CsAgC2 in #131 by HSE06 → volume 31.4 Å³/atom
Al5GaP5As in #25 by HSE06 → calculated smallest direct gap 2.187 eV
Ba2MnMoO6 in P4/mmm by HSE06 → volume 13.4 Å³/atom [lab value: Ba2MnMoO6 (Fm-3m): volume 13.62 Å³/atom (diffraction)]
NiAgAs in #216 by optB88-vdW → bulk modulus 104 GPa
γ-MnS in P63mc, spins parallel by PBEsol → density of states within about 0.4 eV of the Fermi level 0.537 states/eV per atom, spin polarisation near the Fermi level -55.11 %, largest spin moment on one atom 4.284 μB [lab value: MnS (wurtzite, P63mc): ordered moment 5 μB (for Mn)]
V3WTi2C6 in #12 by r²SCAN → mean distance from the V site to its 6 nearest neighbours 2.100 Å
CuGaSi2O6 in #146, -1% (0001) biaxial strain by HSE06 → calculated smallest direct gap 2.754 eV, energy relative to the unstrained cell 3.342 meV/atom, mean in-plane stress, positive in tension -5.723 GPa
silicon dioxide in #14, -1.5% (100) biaxial strain by PBEsol (remark: doubtful) → lattice constant b 4.957 Å, lattice constant c 17.18 Å
HgCd5S4Te2 in #156 by BEEF-vdW → bulk modulus 41 GPa
Ba3CaLa2N4 in #6 by WC → density of states within about 0.2 eV of the Fermi level 0.335 states/eV per atom
FeCo2Pd in #123 by PBEsol → density 9.859 g/cm³, mean distance to the nearest neighbour 2.553 Å, lattice constant a 3.610 Å, lattice constant c 3.619 Å, mean distance from the Pd site to its 12 nearest neighbours 2.555 Å
Nb2MoRu4Ag in #123, -3% (001) biaxial strain by rMS-RPBEl → density of states within about 0.2 eV of the Fermi level 0.806 states/eV per atom, mean in-plane stress, positive in tension -2.646 GPa